Pd3Pt2Ni3 in R3m, spins alternating (11-20) planes by GGA-PBEsol -> calculated energy band gap 0.00 eV
tetragonal Co2Rh2Y4BC in I4/mmm, No. 139, ε_[001] = -1%, uniaxial by HSE -> calculated energy band gap 0.00 eV
orthorhombic tellurium(VI) oxide (TeO3) in Ama2, No. 40 by HSE06+D3 -> calculated energy band gap 2.61 eV; vs measured: TeO3 (VF3-type rhombohedral (phase I, beta-TeO3), R-3c): band gap 3.25 eV (powder)
GeCl3F3Si in C2/m, at 1 GPa by LC-ωPBE -> calculated energy band gap 11.94 eV
trigonal Co6RhAg3 in P3m1, No. 156, same cell size and shape as Ir3RhCo6 by HSEsol -> calculated energy band gap 0.00 eV
rhombohedral chromium(IV) oxide (CrO2) in R3m, No. 160 by HSE -> calculated energy band gap 0.61 eV
monoclinic InAlAg2S2Te2 in C2, No. 5 by GW (G₀W₀@HSE06) -> calculated energy band gap 1.86 eV
tetragonal Pb3Hg2S4Se in I-4m2, No. 119 by HSE -> calculated energy band gap 1.36 eV
NbMo3S4Se4 in P-6m2 by LDA -> calculated energy band gap 0.00 eV
MnFeZrGe2 in I-4m2, at 3 GPa by PBEsol+DMFT -> calculated energy band gap 0.00 eV
Si7C in Pm, +1% biaxial strain in the (100) plane by rSCAN -> calculated energy band gap 0.00 eV
rhombohedral ordered In0.25Ga0.75N in R3m, No. 160, same cell size and shape as InAl3N4 by HSE -> calculated energy band gap 1.96 eV; vs measured: In0.25Ga0.75N (alloy, P63mc): band gap 2.55 eV (film, 105 nm, 295 K, optical transmission)